DFT results

r2SCAN gives C14 Laves phase ScTc2 (P63/mmc, #194) a DOS within ~0.4 eV of E_F of 0.860 states/eV per atom.

HSE06 predicts that a (101)-oriented BaSr2Sc2O6 surface (I4/mmm, #139) (4.0 Å thick film) has a calculated bandgap of 4.0 eV.

HSE06 gives Sr2CdGe2OS6 (P-421m) an atomic volume of 24 Å³/atom.

rVV10+SOC gives Fe3As (Pm-3m) a DOS within ~0.2 eV of E_F of 1.455 states/eV per atom, a largest local spin magnetic moment μ_spin of 2.007 μB and a maximum magnitude of the site-projected orbital moment of 0.051 μB.

r2SCAN+rVV10 gives a (110)-oriented MgNi2Ga surface (P4/mmm, #123) (4.1 Å thick film) (remark: doubtful) a DOS within ~0.2 eV of E_F of 0.786 states/eV per atom.

BEEF-vdW predicts that a (11-20)-oriented Nb4AuSiC2 surface (P-6m2, #187) (7.9 Å thick film) has a calculated bandgap of 0.0 eV.

PBEsol gives Ni-site Zn (5-fold site) in TiNi2Si3 (I4/mmm, #139) (1 out of 16) (remark: doubtful: it relaxed to a cell whose proportions differ from the given one's by over 8%) a substitution energy of 2.7 eV.

optB88-vdW predicts that Lu substituting for Ca in orthorhombic CaTiO3 (Pnma) (1 in 8) (remark: doubtful: it includes the strain energy of another functional's geometry) has a substitution energy of -0.5 eV.

HSE06 predicts that a neutral Ca-on-Sr antisite defect in Sr3CaO4 (Pm-3m, #221) (32-atom cell, μ_i = μ_i(pure element)) has an energy of formation of -0.4 eV.

LDA gives the neutral In vacancy (site 1 of 2) in In3GaAl2Sb6 (P2, #3) (24-atom cell, μ_i = μ_i(pure element)) (remark: doubtful: it includes the strain energy of another functional's geometry) an energy of formation of 2.6 eV.

HSE06 predicts that a (110) thin film of Cs2TlMnCl6 (slab thickness of about 8 Å, indexed in the ordered cell, Cl atoms nearest the surface replaced with F) has a largest local spin magnetic moment μ_spin of 3.409 μB.

r2SCAN predicts that the neutral Fe vacancy (site 1 of 5) in Fe7Co (Pmmm, #47) (32-atom supercell) has a DOS within ~0.4 eV of E_F of 0.560 states/eV per atom, a spin polarization around the Fermi energy of -53.05 % and a largest local spin magnetic moment μ_spin of 2.968 μB.

HSE06 predicts that the neutral Mg vacancy (site 2 of 2) in MgZnO2 (C222, #21) (24-atom supercell) has a mean outward displacement of first-shell atoms from the defect site of 0.324 Å and a displacement d_max of the most displaced host atom of 0.352 Å.

SOGGA predicts that the (110) surface of CaPtZn3 (Cmcm) (10.3 Å film) (remark: doubtful: it includes the strain energy of another functional's geometry) has a surface energy γ of 1.1 J m-2.

r2SCAN+rVV10 gives a (11-20)-oriented Sc4ZnC2Bi surface (P-6m2, #187) (5.0 Å thick film) a DOS within ~0.2 eV of E_F of 0.565 states/eV per atom.

r2SCAN predicts that a (11-20)-oriented Rh3Cu surface (P-6m2, #187) (4.0 Å thick film) has a mean NN distance of 2.471 Å, a film thickness measured between the outermost atomic centers of 2.452 Å and a shortest interatomic distance of 2.393 Å.

HISS gives NbIrNi4 (F-43m, #216) a DOS within ~0.4 eV of E_F of 0.623 states/eV per atom.

PBEsol gives AgFe2GaTe4 (I-42m, #121) a DOS within ~0.4 eV of E_F of 0.703 states/eV per atom and a largest local spin magnetic moment μ_spin of 2.818 μB.

HSE06 predicts that WN (tungsten mononitride) (Cmcm, #63) has a calculated bandgap of 0.0 eV.

PBEsol gives Ca2Zn3Ge (Pmc21, #26) a lowest zone-center optical phonon frequency (negative if imaginary) of 62.88 cm-1.

HSEsol predicts that a (10-11)-oriented Mo6Ni7 surface (R-3m, #166) (4.0 Å thick film) has a calculated bandgap of 0.0 eV.

Experimentally, bulk SrCuSF (P4/nmm) has a band gap of 3.1 eV. HSE06 gives the (100) surface of SrCuSF (P4/nmm) (13.6 Å film) a calculated bandgap of 2.7 eV.

HSE06 predicts that a (010)-oriented Li2TaO3 surface (C2/m, #12) (4.4 Å thick film) has a CBM depth below vacuum of 2.3 eV.

N12 predicts that neutral H at an interstitial site in TaW2B4 (Immm, #71) (35-atom supercell) has a DOS within ~0.4 eV of E_F of 0.332 states/eV per atom.

HISS gives the (110) surface plane of MnO2 (manganese dioxide) (I4/m, #87) (20.6 Å thick film) (remark: not the ground state) a total magnetic moment per atom of 1.0 Bohr magnetons per atom.

r2SCAN gives Si-site Nb in A15 trichromium silicide (1 out of 8) a substitution energy of 3.3 eV.

PBEsol predicts that a neutral Sb-on-Sc antisite defect (10-fold site) in Sc2Ni2BiSb (R3m, #160) (24-atom cell, μ_i = μ_i(pure element)) has an energy of formation of 3.0 eV.

LDA predicts that a (110) thin film of PtCuAl (~8 Å thick) has a DOS within ~0.2 eV of E_F of 0.382 states/eV per atom.

r2SCAN gives FePd3Cu (Cmcm) a total magnetic moment per atom of 0.8 Bohr magnetons per atom.

HSE06 predicts that Ni-site Pd in SrNiCu2Ga4 (R-3m, #166) (1 out of 4) has a DOS within ~0.4 eV of E_F of 0.281 states/eV per atom.

PBEsol gives a neutral Ti-on-Sn antisite defect in MgTi2Sn (P4/mmm, #123) (32-atom cell, μ_i = μ_i(pure element)) an energy of formation of 1.7 eV.

MGGAC predicts that Ba6Au3SbAs2 (Immm, #71) (remark: doubtful) has a directional harmonic mean hole mass ⟨1/m_h*⟩⁻¹ of 0.532 m_e.